1. cubic double perovskite Cs2BiInBr6: r2SCAN+rVV10 cell volume per atom 39.7 Å³ per atom
2. Cs2NaCrF6 in R-3m: DFT-r2SCAN cell volume per atom 16.9 Å³ per atom; vs experiment: volume 17.06 Å³/atom (diffraction)
3. Mg2Au in Pnma: DFT-r2SCAN cell volume per atom 19.0 Å³ per atom; vs experiment: volume 19.01 Å³/atom (diffraction)
4. Hg2Cd in I4/mmm: DFT-r2SCAN cell volume per atom 23.9 Å³ per atom
5. Sr2PbV2O8 in R3m: DFT-r2SCAN cell volume per atom 14.2 Å³ per atom
6. Nb3Mo3AlSn intermetallic in R3, no. 146: DFT-r2SCAN cell volume per atom 16.9 Å³ per atom
7. Cs2PbSnI6 (cesium lead tin iodide) in Fm-3m, no. 225: DFT-HSE06 cell volume per atom 50.3 Å³ per atom
8. Hf4N3 (hafnium nitride) in R-3m, no. 166: DFT-r2SCAN cell volume per atom 13.2 Å³ per atom
9. Pb2OI2 in Ibam, no. 72: r2SCAN+rVV10 cell volume per atom 31.7 Å³ per atom
10. Cs2SrSn4 intermetallic in C2/m, no. 12: DFT-r2SCAN cell volume per atom 45.0 Å³ per atom
11. Cs2CaS2 in R-3m: r2SCAN+rVV10 cell volume per atom 34.5 Å³ per atom
12. Pr3OsI3 (praseodymium osmium iodide) in P2_1/m, no. 11: r2SCAN+rVV10 cell volume per atom 35.5 Å³ per atom
13. TiSbI3Br4 in P6_3mc, no. 186: r2SCAN+D4 cell volume per atom 41.2 Å³ per atom
14. half-Heusler LiGaSi: DFT-PBE cell volume per atom 16.9 Å³ per atom; vs experiment: volume 18.83 Å³/atom (diffraction)
15. MnPO3F in P63mc: r2SCAN+rVV10 cell volume per atom 12.0 Å³ per atom
16. ErOBr in P4/nmm, no. 129: DFT-PBE cell volume per atom 22.9 Å³ per atom